Calculated properties

According to PBEsol, IrPdGe [P4/nmm, no. 129] has an average DOS within approximately ±0.4 eV of the Fermi level of 0.716 states/eV per atom.

According to HISS, substitutional As on the O site (AsO) in RbLiO [Pnma, no. 62] (1 in 8) (remark: doubtful) has a theoretical largest energy gap near the Fermi level of 1.478 eV.

According to r2SCAN, a neutral Ge monovacancy (VGe) (site 3 of 7) in ordered Si0.5Ge0.5 [P1, no. 1] (28-atom cell) has a mean outward NN displacement Δr around the defect of -0.278 Å and a largest displacement of a host atom of 0.753 Å.

According to HISS, the (110) surface of LaYAgCu [P4mm] (10.0 Å film) has an average DOS within approximately ±0.2 eV of the Fermi level of 0.744 states/eV per atom.

At the HSE06 level, a (100)-oriented CaLaZn surface [I4mm, no. 107] (5.4 Å film) shows a work function φ of 3.2 eV.

According to r2SCAN, Sb substituting for Ge in TiIrGe [P-62c] (1 in 12) has an a of 6.880 Å, a unit cell dimension c of 6.878 Å, an avg. dopant–NN distance (4 neighbors) of 2.630 Å and a lattice volume change on a per-atom basis of 1.246 %.

At the LDA+U level, substitutional N on the O site (NO) (site 1 of 3) in USeO5 [P2_1/m, no. 11] (1 in 20) shows a net magnetic moment of the simulation cell (spin only) of 1 μ_B and a largest local magnetic moment (spin contribution) of 0.560 μ_B.

According to vdW-DF-cx, a neutral N interstitial in Pt2Cu3 [Pm] (30-atom cell) has an average DOS within approximately ±0.4 eV of the Fermi level of 0.550 states/eV per atom.

According to PBEsol, β-PtO2 [Pnnm] has a theoretical largest energy gap near the Fermi level of 0.566 eV and a theoretical electronic gap between occupied and empty levels of 0.566 eV. Experimentally, PtO2 (P-3m1) has a band gap of 1.3 eV (film, optical).

According to LDA, a neutral Tl vacancy (next to 3 Cl and 1 S) in Tl3SCl [C2/m] (30-atom cell, from the pure elements) (remark: doubtful: it includes the strain energy of another functional's geometry) has an E_f of 0.8 eV.

According to PBEsol, substitutional Ca on the Cu site (CaCu) in Cu3Au-type PtCu3 (1 in 24) has a substitutional energy of 0.0 eV.

According to r2SCAN, substitutional As on the Sn site (AsSn) in Ti2NbSn [Fm-3m, no. 225] (1 in 8) has a substitutional energy of -0.3 eV.

At the r2SCAN+D3(BJ)-ATM level, a neutral F monovacancy (VF) (site 1 of 3) in a sheet of In3SeF7 (33-atom cell) (remark: doubtful: the moment doesn't fit the electron count, so bands are partly filled on this k-mesh) shows a net magnetic moment of the simulation cell (spin only) of 0.527 μ_B and a largest local magnetic moment (spin contribution) of 0.030 μ_B.

At the EAM (force field) level, Ni8Al [I4/mmm, no. 139] (remark: without LO-TO splitting) shows a top zone-centre optical mode of 344 cm-1.

According to HSE06, a neutral Zn monovacancy (VZn) (site 1 of 4) in ordered ZnS0.75Te0.25 [R3m, no. 160] (32-atom cell) (remark: doubtful: the moment doesn't fit the electron count, so bands are partly filled on this k-mesh) has a theoretical largest energy gap near the Fermi level of 1.629 eV, a theoretical electronic gap between occupied and empty levels of 0.000 eV, a net magnetic moment of the simulation cell (spin only) of 1 μ_B and a largest local magnetic moment (spin contribution) of 0.269 μ_B.

At the r2SCAN level, substitutional O on the N site (ON) (site 4 of 4) in YSc6N7 [Immm, no. 71] (1 in 14) shows a theoretical largest energy gap near the Fermi level of 0.524 eV and a theoretical electronic gap between occupied and empty levels of 0.000 eV.

According to PBEsol, substitutional Fe on the Pt site (FePt) in orthorhombic PtSi [Pnma, no. 62] (1 in 16) has a substitutional energy of 0.1 eV.

At the LDA+U level, DyNiSb2 [P4/nmm, no. 129] shows a magnetic moment per atom of 1.3 μB/atom.

At the PBEsol+DMFT level, Nb3Mn8Si [P3m1] shows a largest paramagnetic-state d-shell local moment at long times of 0.985 μ_B and a largest unscreened (instantaneous) d-shell local moment of 2.279 μ_B.

At the r2SCAN level, substitutional Cd on the Ga site (CdGa) (site 1 of 3) in In3Ga3As2Sb4 [Pmm2, no. 25] (1 in 6) shows a substitutional energy of 0.6 eV.

At the r2SCAN level, a (101)-oriented Cs2SeF4Cl2 surface [I4/m, no. 87] (17.4 Å film) shows a theoretical band-gap energy of 3.2 eV.

According to HSE06, A15 V3Sn has an average DOS within approximately ±0.4 eV of the Fermi level of 0.865 states/eV per atom.

At the PBEsol level, Zr6B2CS3 [C2/m] shows a K0 of 157 GPa.

According to r2SCAN, a (100)-oriented YCo2Ga2 surface [I4/mmm, no. 139] (4.0 Å film) (remark: doubtful) has a specific surface energy of 1.5 J/m^2.